DFT results

orthorhombic Gd₂Mn₂O₇ [#46] / DFT-r2SCAN / E_form -2.82 eV/atom
orthorhombic Ca₃Sc₄O₉ [#38] / DFT-HSE06 / calculated energy gap 4.48 eV
monoclinic BiO₂ [#14] / DFT-HSE06 / calculated energy gap 1.28 eV; vs measured: BiO2 (C2/c): band gap = 2.0 eV (powder)
LiScHf5Zr14O39 [P1], (010) surface / DFT-r2SCAN / specific surface energy 1.34 J m-2
monoclinic Li₄ScHf₂N₅ [#11] / DFT-r2SCAN / shear elastic modulus 133 GPa / E 309 GPa
tetragonal RaTiO₃ [#99] / r²SCAN+rVV10 / V/N 13.6 Å^3/atom
orthorhombic Cs₁₀Mg₇Zn₃As₁₀ [#25] / G₀W₀@r²SCAN / calculated Eg (G0W0) 1.59 eV
hexagonal TaWGe [#189] / DFT-r2SCAN / crystallographic density Dx 15.20 g/cc / E_hull (compound itself excluded from the hull) 66 meV atom⁻¹ / E_coh per atom 6.76 eV/atom / DOS at the Fermi level 0.28 per eV per atom
tetragonal YScRh₂Te₂ [#115] / r²SCAN+rVV10 / V/N 21.5 Å^3/atom
hexagonal Rb₂Y₃BO₄N₂ [#194] / DFT-r2SCAN / crystallographic density Dx 4.65 g/cc / E_hull (compound itself excluded from the hull) 36 meV atom⁻¹ / E_coh per atom 5.91 eV/atom
orthorhombic VS [#63] / DFT-r2SCAN / V/N 15.9 Å^3/atom; vs measured: VS (P63/mmc): volume = 14.21 Å³/atom (diffraction)
Hf2TaO2N3 [Cmcm] / DFT-r2SCAN / crystallographic density Dx 9.43 g/cc / E_hull (compound itself excluded from the hull) 11 meV atom⁻¹ / E_coh per atom 7.50 eV/atom